Ge2Sn (P-3m1) by GFN1-xTB (tight binding) => lowest Γ-point phonon frequency excluding acoustic modes (imaginary reported as negative) 35.59 cm-1
PbGe$_3$ (Cmcm) by DFT (r2SCAN) => lowest Γ-point phonon frequency excluding acoustic modes (imaginary reported as negative) 32.92 cm-1
VW2MoSe8 (P3m1) by DFT (PBE) => electronic DOS in a window of about ±0.4 eV centered on the Fermi energy 0.159 states/eV per atom, near-E$_F$ spin polarization -25.77 %, maximum local spin moment 1.187 Bohr magnetons
ZnCuS$_2$ (P3m1), +2% biaxial strain in the (0001) plane by DFT (r2SCAN) => electronic DOS in a window of about ±0.2 eV centered on the Fermi energy 0.495 states/eV per atom, mean magnitude of the group velocity on the Fermi surface 3.759 10⁵ m/s, E$_{strained}$ − E$_{unstrained}$ 6.920 meV atom⁻¹, average in-plane stress (σ$_{xx}$ + σ$_{yy}$)/2 (tensile > 0) 2.953 GPa
L10 GaTi, +2.4% uniaxial strain along [001] by DFT (PBEsol) => lowest Γ-point phonon frequency excluding acoustic modes (imaginary reported as negative) 191.7 cm-1
half-Heusler PtTiGe (F$\bar{4}$3m) by DFT (PBE) => hole eff. mass (directional harmonic avg.) 0.643 m₀
gamma-molybdenum monocarbide (P$\bar{6}$m2), +1% uniaxial strain along [0001], other dimensions held by DFT (PBE) => mean NN distance 2.208 angstrom, minimum first-shell distance around C 2.208 angstrom, longest center-to-vertex distance in the C coordination polyhedron 2.208 angstrom
GaInS$_2$, 2D form, -1.5% uniaxial strain in its plane, at right angles to a shortest lattice vector by DFT (PBEsol) (remark: doubtful) => IP 6.19 eV
InGa2Al2As5 (Cm), +1% uniaxial strain along [010] by DFT (PBE) => lattice constant a 13.65 angstrom, lattice constant b 4.165 angstrom, unit cell dimension c 10.09 angstrom, density 4.550 g/cm3, mean NN distance 2.502 angstrom, minimum first-shell distance around As 2.472 angstrom
TiTaN$_2$ (P$\bar{6}$) by PBE+rVV10L (remark: doubtful: it includes the strain energy of another functional's geometry) => E$_f$ -1.41 eV/atom
cubic barium zirconium oxide (Pm$\bar{3}$m), started as Pm-3m by DFT (LDA) => Poisson's ratio (Hill) 0.253, longitudinal wave velocity of the polycrystalline aggregate 6.998 km s⁻¹, polycrystalline shear wave velocity 4.026 km s⁻¹, Debye temperature derived from elastic moduli 548.0 K; vs measured: Poisson's ratio = 0.31, Debye temperature = 544 K (from elastic constants, ultrasonic pulse echo)
Ti$_2$PbSrO$_6$ (P4/mmm) by DFT (r2SCAN) => cell volume per atom 12.1 Å³/atom